SnBr<sub>2</sub> in P-3m1, 2D sheet, 1-layer | HSEsol | computed band gap: 2.92 eV; vs measured: bulk SnBr2 (Pnma): band gap 3.4 eV (powder, 300 K, diffuse reflectance)
ThCs<sub>2</sub>I<sub>6</sub> (10-10) in P-3m1, 14.5 Å thick film | SOGGA | computed band gap: 3.22 eV
Bi<sub>2</sub>Te<sub>2</sub>Se in C2/m | HSEsol | computed band gap: 0.64 eV; vs measured: Bi2Te2Se (R-3m): band gap 0.3 eV (n-type)
HfZr2C3, (10-10) film, about 11 Å thick ({211} on the underlying cubic axes) | HSE06 | computed band gap: 0.00 eV
ZnLi<sub>2</sub>SiSe<sub>2</sub>Te<sub>2</sub> in C2 | DD-r2SCANH | computed band gap: 2.57 eV
Sc2Cu2Sn in P4/mbm | TM | computed band gap: 0.00 eV
cubic CeO<sub>2</sub> (111), 15.6 Å thick film | HSE06 | computed band gap: 3.57 eV; vs measured: bulk CeO2 (Fm-3m): band gap 3.19 eV
Ag<sub>2</sub>K<sub>2</sub>GeS<sub>4</sub> (001) in Fddd, 20.7 Å thick film | LDA | computed band gap: 1.75 eV